Computed values

fluorite-type AuGa2 was studied in GGA-PBE, where its average volume per atom equals 20.0 Å3/atom. Measurements on it find a volume of 18.57 Å³/atom (diffraction).

rock-salt SrS [Fm-3m] (at 6 GPa) was studied in GGA-PBEsol, where its average volume per atom equals 24.3 Å3/atom. Measurements on SrS (Fm-3m) at ambient pressure find a volume of 27.14 Å³/atom (diffraction).

Within r²SCAN, W5Mo3 [R32, No. 155] is found to have an average volume per atom of 16.0 Å3/atom.

Ni3AgIn2 [P-6m2, No. 187] was studied in GGA-PBEsol, where its average volume per atom equals 16.3 Å3/atom.

zincblende zinc monoselenide [F-43m, No. 216] (under uniaxial strain of -1.6% in the [001] direction) was studied in GGA-PBEsol, where its average volume per atom equals 22.2 Å3/atom. Measurements on unstrained ZnSe (F-43m) find a volume of 22.76 Å³/atom (diffraction).

Ti2AlC MAX phase was studied in GGA-PBEsol, where its average volume per atom equals 13.6 Å3/atom.

Within CHGNet 0.3.0 (machine-learned potential), InAlN2 [P3m1, No. 156] is found to have an average volume per atom of 13.3 Å3/atom.

Within GGA-PBEsol, cubic aluminum monophosphide (-1% (001) biaxial strain) is found to have an average volume per atom of 20.3 Å3/atom.